First-principles data

Q: What does rev-vdW-DF2 give for Al5Cu2Ta (space group I4/mmm, no. 139) (under an applied pressure of 6 GPa)?
A: The theoretical band gap is 0.00 eV.

Q: What does LDA (VWN) give for FePdMn2N (space group P4/mmm)?
A: The theoretical band gap is 0.00 eV.

Q: What does PBEsol give for ordered CsMg0.5Cd0.5Sb0.75As0.25 (space group Fmm2, no. 42) (under an applied pressure of 0.5 GPa)?
A: The theoretical band gap is 0.26 eV.

Experiment gives NaBiS2 (alloy, Fm-3m) a band gap of 1.4 eV (nanostructure, optical absorption).
Q: What does HSE06 give for NaBiS2 (space group R3m) (R3m order with 55% unlike pairs)?
A: The theoretical band gap is 2.27 eV.

Q: What does LDA give for ordered Hg0.75Zn0.25S0.25Te0.75 (space group R3m, no. 160) (remark: doubtful: the gap is so narrow that the bands may be crossed or inverted)?
A: The theoretical band gap is 0.06 eV.

Q: What does DD-r²SCANH give for C6H4Br2O2Se (space group Pc, no. 7) (under an applied pressure of 2 GPa)?
A: The theoretical band gap is 4.98 eV.

Task: estimate the HSE06+D3 result for ZrTeFI (space group R3m, no. 160) (ordering with R3m symmetry, 55% of pairs unlike).
Answer: theoretical band gap 1.51 eV

Task: estimate the PBEsol result for CoRuMo (space group P63/mmc, no. 194) (+1.5% uniaxial deformation along [1-100]).
Answer: theoretical band gap 0.00 eV

Task: estimate the HSE06 result for Mn2CaRb2Te4 (space group C2/m, no. 12).
Answer: theoretical band gap 2.79 eV

Q: What does MS0 give for BiGa2Sr2 (space group Cmmm, no. 65) (+3% equibiaxial strain in (001), other strain components zero)?
A: The theoretical band gap is 0.00 eV.

Task: estimate the LDA result for ordered In0.6Ga0.4As0.2Sb0.8 (space group Imm2, no. 44).
Answer: theoretical band gap 0.00 eV

Q: What does r2SCAN give for Ge3Si6C (space group R3m, no. 160)?
A: The theoretical band gap is 0.00 eV.